Calculated properties

Task: estimate the DFT (PBEsol) result for rhombohedral Pb3ZnS4 (R-3m, no. 166).
Answer: lowest ω_opt(Γ) (< 0 if imaginary) 40.93 cm-1

Q: What does MACE-MPA-0 (machine-learned potential) give for tetragonal Ca7Sb3O2 (I4/mmm, no. 139) (remark: without LO-TO splitting)?
A: The highest phonon wavenumber at q = 0 (without LO–TO splitting) is 275 cm-1.

Q: What does DFT (LDA) give for orthorhombic HfSe3 (Cmcm, no. 63)?
A: The calculated lowest direct bandgap is 0.430 eV.

Task: estimate the DFT (PBEsol) result for orthorhombic SrMg2O3 (Immm, no. 71) (on the lattice of BaMg2O3).
Answer: calculated lowest direct bandgap 2.887 eV

Task: estimate the r2SCAN+SOC result for hexagonal Ti2S (P6_3/mmc, no. 194).
Answer: mean atomic volume 16.1 Å3/atom
In experiments on Ti2S (Pnnm), the volume is 14.72 Å³/atom (diffraction).

Task: estimate the optB86b-vdW result for HfPd7 (Fm-3m) (at 3 GPa).
Answer: DOS within ~0.2 eV of E_F 0.883 states/eV per atom

Task: estimate the DFT (r2SCAN) result for trigonal In2Al6As7Sb (P3m1, no. 156) (remark: doubtful: the gap is so narrow that the bands may be crossed or inverted).
Answer: calculated energy gap 0.06 eV

Task: estimate the hybrid DFT (HSE06) result for hexagonal TaAg3Al2 (P6_3/mmc, no. 194) (on the lattice of TaCu3Al2).
Answer: calculated energy gap 0.00 eV

Task: estimate the r2SCAN+rVV10 result for hexagonal Y3RuSn3Ge2 (P-62m, no. 189) (+1.5% uniaxial strain along [1-100]).
Answer: DOS within ~0.2 eV of E_F 0.477 states/eV per atom, elastic strain energy -1.688 meV atom⁻¹ and applied uniaxial stress (σ > 0 for tension) -0.881 GPa

Task: estimate the AK13 result for monoclinic L-histidine (C6H9N3O2) (remark: doubtful).
Answer: electron band mass 4.49 mₑ

Task: estimate the SevenNet-0 (machine-learned potential) result for orthorhombic CuNiAgIn (Pmm2, no. 25) (remark: without LO-TO splitting).
Answer: highest phonon wavenumber at q = 0 (without LO–TO splitting) 202 cm-1

Q: What does PBEsol+DMFT give for orthorhombic Ru2In3Pb (Pmmm, no. 47)?
A: The largest local d moment surviving at long times in the paramagnet is 0.104 μ_B, the maximum instantaneous local moment of a d shell is 1.456 μ_B and the mass enhancement m*/m is 1.134.